First-principles data

[DFT (PBE)] diplatinum silicide [Fm3̄m, cubic]: density of states N(E) averaged over approximately EF ± 0.2 eV = 0.577 states/eV per atom, ⟨vF⟩ = 5.065 10⁵ m/s
[DFT-LDA] LiCuInS₃ [Imm2, orthorhombic], at a pressure of 6 GPa: density of states N(E) averaged over approximately EF ± 0.2 eV = 0.320 states/eV per atom
[vdW-DF-C09] InSb [P4/mmm]: density of states N(E) averaged over approximately EF ± 0.2 eV = 0.530 states/eV per atom, ⟨vF⟩ = 10.91 10⁵ m/s
[DFT (PBE)] PdPtCo₂O₄ [P2/m, monoclinic], (010) plane strained biaxially by +2.25%: density of states N(E) averaged over approximately EF ± 0.2 eV = 0.240 states/eV per atom, strain energy Es = 14.58 meV per atom, half-trace of the in-plane stress tensor (compression negative) = 9.726 GPa
[rev-vdW-DF2] HfMoSe₃Te [P3m1, trigonal], (0001) plane strained biaxially by +2%: density of states N(E) averaged over approximately EF ± 0.2 eV = 0.345 states/eV per atom, strain energy Es = 6.652 meV per atom, half-trace of the in-plane stress tensor (compression negative) = 2.506 GPa
[DFT-LDA] CdSn2CuO4 [P4mm] (remark: doubtful): density of states N(E) averaged over approximately EF ± 0.2 eV = 0.123 states/eV per atom
[DFT-LDA] NbMoS₄ [P6̄m2, hexagonal], under uniaxial strain of +1% in the [112̄0] direction, other dimensions fixed: density of states N(E) averaged over approximately EF ± 0.2 eV = 0.439 states/eV per atom
[DFT (PBE)] ordered W₀.₅Mo₀.₅Co₃ [P6̄m2, hexagonal], (112̄0) plane strained biaxially by -0.8%: density of states N(E) averaged over approximately EF ± 0.2 eV = 0.707 states/eV per atom, degree of spin polarisation around EF = -16.53 %, largest on-site spin moment = 0.379 μ_B, strain energy Es = 2.613 meV per atom, half-trace of the in-plane stress tensor (compression negative) = -4.263 GPa
[DFT (PBE)] Ta2TiVC4 [P2/m]: density of states N(E) averaged over approximately EF ± 0.2 eV = 0.398 states/eV per atom
[MS2] AgGaTi2O6 [P4/mmm]: density of states N(E) averaged over approximately EF ± 0.2 eV = 0.228 states/eV per atom
[r2SCAN meta-GGA] PbTe₃S [Cm, monoclinic] (remark: doubtful): density of states N(E) averaged over approximately EF ± 0.2 eV = 0.193 states/eV per atom
[DFT (PBEsol)] CrAu4 [I4/m], -0.5% uniaxial strain along [100]: density of states N(E) averaged over approximately EF ± 0.2 eV = 0.514 states/eV per atom, degree of spin polarisation around EF = 30.59 %, largest on-site spin moment = 3.574 μ_B; vs experiment: unstrained CrAu4 (Au4X structure, I4/m): ordered moment 3.2 μB (for Cr, literature magnetic measurement)
[r2SCAN meta-GGA] simple cubic Ge [Pm-3m]: density of states N(E) averaged over approximately EF ± 0.2 eV = 0.442 states/eV per atom, ⟨vF⟩ = 14.61 10⁵ m/s, GH = 29.87 GPa, isotropic Young's modulus in the Voigt–Reuss–Hill (VRH) scheme = 79.66 GPa, c11 = 164.2 GPa, c12 = 37.39 GPa; vs experiment: Ge (Fd-3m): Young's modulus 131.7 GPa (298 K); Ge (diamond, Fd-3m): shear modulus 56.6 GPa (isotropic polycrystal average)
[AM05] ordered Hf₀.₇₅Zr₀.₂₅C [R3̄m, rhombohedral]: density of states N(E) averaged over approximately EF ± 0.2 eV = 0.145 states/eV per atom
[TPSS] HfTi₂N₃ [I4/mmm, tetragonal]: density of states N(E) averaged over approximately EF ± 0.2 eV = 0.359 states/eV per atom
[rev-vdW-DF2] Ge₂InGaTe₅ [P3m1, trigonal], (0001) plane strained biaxially by -1% (remark: doubtful: the k-mesh, or the interpolation on it, may be too coarse): density of states N(E) averaged over approximately EF ± 0.2 eV = 0.378 states/eV per atom